Zn$_{3}$Be$_{3}$Te$_{4}$Se$_{2}$ [P1, No. 1] was studied in DFT (PBEsol) (remark: doubtful: it relaxed to a cell whose proportions differ from the given one's by over 8%), where its bulk modulus B$_{0}$ equals 59 GPa. Within PET-OMAD-S (machine-learned potential), Al$_{5}$GaN$_{4}$P$_{2}$ [P3m1, No. 156] is found to have a C44 of 63.13 GPa, a Hill-averaged Poisson ratio of 0.293, an empirical-model Hv of 9.963 GPa, a polycrystalline longitudinal sound velocity of 8.178 km/s, a polycrystalline transverse sound velocity of 4.426 km/s and a Debye temperature from elastic constants of 621.4 K. Cu$_{3}$La$_{2}$Ge [Pmm2, No. 25] was studied in AM05, where its volume equals 20.8 Å^3/atom. K$_{2}$RbH$_{2}$F [I4/mmm, No. 139] (under biaxial strain of +1.5% in the (001) plane, other dimensions fixed) was studied in r2SCAN meta-GGA, where its static ε$_{r}$ equals 7.5. Within r2SCAN meta-GGA, Pb$_{5}$S$_{3}$Se$_{2}$ [C2/m, No. 12] is found to have a lattice parameter a of 14.19 angstrom, a unit cell dimension b of 4.280 angstrom, a unit-cell parameter c of 10.50 angstrom, a mass per unit volume of 7.718 g cm⁻³, a nearest-neighbor distance averaged over all atoms of 2.997 angstrom and a β angle of the conventional unit cell of 119.5 °. Ta [Im$\bar{3}$m, No. 229] (ε = +2.4% along [111], all other strain components zero) was studied in WC, where its DOS near E$_{F}$ (about ±0.2 eV) equals 1.422 states/eV per atom, its mean carrier speed at the Fermi energy equals 5.668 10⁵ m/s, its free-carrier plasma energy averaged over all directions equals 8.666 eV, its ħω_p,ab equals 8.666 eV, its Drude ħω_p (c-axis component) equals 8.665 eV and its product of resistivity and electron mean free path, averaged over directions equals 4.282 10⁻¹⁶ Ω m². Measurements on unstrained Ta (Im-3m) find a plasma energy of 6.2 eV and a plasma energy of 7.2 eV (295 K, Drude fit). Within HSE06 hybrid DFT, SnHfO$_{4}$ [P2/c, No. 13] is found to have a theoretical direct gap E$_{g}$,dir of 5.221 eV. Ir2PtCu2Al3 [Cmm2] was studied in HSE06 hybrid DFT, where its volume equals 13.6 Å^3/atom. Within PET-MAD-S 1.6 (machine-learned potential), Ga$_{3}$In$_{2}$N$_{5}$ [Imm2, No. 44] is found to have a bulk modulus B$_{0}$ of 164 GPa. Within r2SCAN meta-GGA, BeCN2 [I-42d] (at 6 GPa) is found to have a lattice parameter a of 7.474 angstrom, a unit-cell parameter c of 5.079 angstrom, a mass per unit volume of 2.296 g cm⁻³, a nearest-neighbor distance averaged over all atoms of 1.336 angstrom, a minimum first-shell distance around C of 1.218 angstrom and a maximum first-shell C–neighbour separation r$_{max}$ of 1.218 angstrom. VLuO$_{4}$ [P2/c, No. 13] was studied in PET-OMAD-S (machine-learned potential), where its volume equals 10.9 Å^3/atom. When VLuO4 (I41/amd) is measured, the volume is 12.80 Å³/atom (298 K, diffraction). orthorhombic CuMgO4Zn2 [Pmm2, no. 25] was studied in rVV10, where its bulk modulus B$_{0}$ equals 61 GPa. Within rVV10, Cd4BrCl7 [Pm] is found to have a volume of 25.8 Å^3/atom. ErPt5 [P6/mmm] was studied in DFT (PBEsol) (remark: doubtful), where its DOS near E$_{F}$ (about ±0.2 eV) equals 1.421 states/eV per atom. Within rVV10, CaGe$_{3}$S$_{4}$ [Pm, No. 6] (biaxially strained by +1.2% in the (010) plane) is found to have an E$_{strained}$ − E$_{unstrained}$ of 1.604 meV/atom and a ⟨σ$_{∥}$⟩ (tension positive) of 0.928 GPa. CaMg$_{2}$BN$_{3}$ [P6$_{3}$/mmc, No. 194] (under biaxial strain of -1.5% in the (0001) plane, other dimensions fixed) was studied in MACE-MPA-0 (machine-learned potential), where its E$_{strained}$ − E$_{unstrained}$ equals 4.453 meV/atom and its ⟨σ$_{∥}$⟩ (tension positive) equals -3.397 GPa. Within PET-OMat-S (machine-learned potential), InYSe$_{2}$ [R$\bar{3}$m, No. 166] is found to have a softest optical mode frequency at q = 0 (negative if unstable) of 43.95 cm-1. Li$_{2}$KF$_{3}$ [I4/mmm, No. 139] was studied in HSE06 hybrid DFT, where its theoretical energy gap equals 9.12 eV. Ba2LaFeO6 [Fm-3m] was studied in LC-ωPBE (remark: not the ground state), where its volume equals 14.5 Å^3/atom. YLiSe$_{2}$ [I4$_{1}$/amd, No. 141] (same cell size and shape as LiYS$_{2}$) was studied in TASK, where its theoretical energy gap equals 2.25 eV. Within HSE06 hybrid DFT, HgZn$_{4}$Te$_{5}$ [R3m, No. 160] is found to have a formation enthalpy of -0.54 eV atom⁻¹. AlPt$_{3}$ [Fm$\bar{3}$m, No. 225] was studied in HSE06 hybrid DFT, where its volume equals 15.0 Å^3/atom. Ga$_{2}$Sc$_{2}$La [I4/mmm, No. 139] was studied in SG4, where its DOS near E$_{F}$ (about ±0.2 eV) equals 0.845 states/eV per atom. InAgTe$_{2}$ [I$\bar{4}$2d, No. 122] was studied in PET-OMat-S (machine-learned potential), where its softest optical mode frequency at q = 0 (negative if unstable) equals 27.30 cm-1. Within HSE06 hybrid DFT, α-ThSi2-type LaGe$_{2}$ [I4$_{1}$/amd, No. 141] (ε = +1.5% along [001], all other strain components zero) is found to have a softest optical mode frequency at q = 0 (negative if unstable) of 60.57 cm-1. FeLiI$_{4}$ [I$\bar{4}$, No. 82] was studied in HISS (remark: not the ground state), where its net magnetic moment μ equals 0.83 μ_B/atom. WV$_{2}$HfO$_{10}$ [P4, No. 75] was studied in DFT (PBEsol), where its bulk modulus B$_{0}$ equals 108 GPa. Within PET-OMAD-S (machine-learned potential), MoWZrTa [F$\bar{4}$3m, No. 216] is found to have a G$_{VRH}$ of 34.13 GPa, a Hill Young's modulus E$_{H}$ of 96.36 GPa, a C11 of 239.6 GPa, a C12 of 152.8 GPa, a C44 of 29.05 GPa and a Hill-averaged Poisson ratio of 0.412. Ga$_{4}$AsSb$_{3}$ [P$\bar{4}$m2, No. 115] was studied in HSE06 hybrid DFT, where its theoretical energy gap equals 0.70 eV. As measured, GaAs0.25Sb0.75 (alloy, F-43m) has a band gap of 0.68 eV (polycrystal, 300 K, optical). β-Mo$_{2}$HfO$_{8}$ was studied in r2SCAN meta-GGA, where its softest optical mode frequency at q = 0 (negative if unstable) equals 68.79 cm-1. Within PBEsol+DMFT, Ni$_{2}$Si [Fm$\bar{3}$m, No. 225] is found to have a maximum long-time d-shell magnetic moment in the paramagnetic phase of 0.067 Bohr magnetons, a largest instantaneous d-electron local moment of 0.981 Bohr magnetons and a QP mass enhancement of 1.247. AgCsC$_{2}$ [P4/mmm, No. 123] was studied in SevenNet-l3i5 (machine-learned potential) (remark: without LO-TO splitting), where its top zone-centre optical mode equals 2012 cm-1. Experimentally, AgCsC2 (P42/mmc) has a highest zone-centre phonon of 1965 cm⁻¹ (powder, Raman).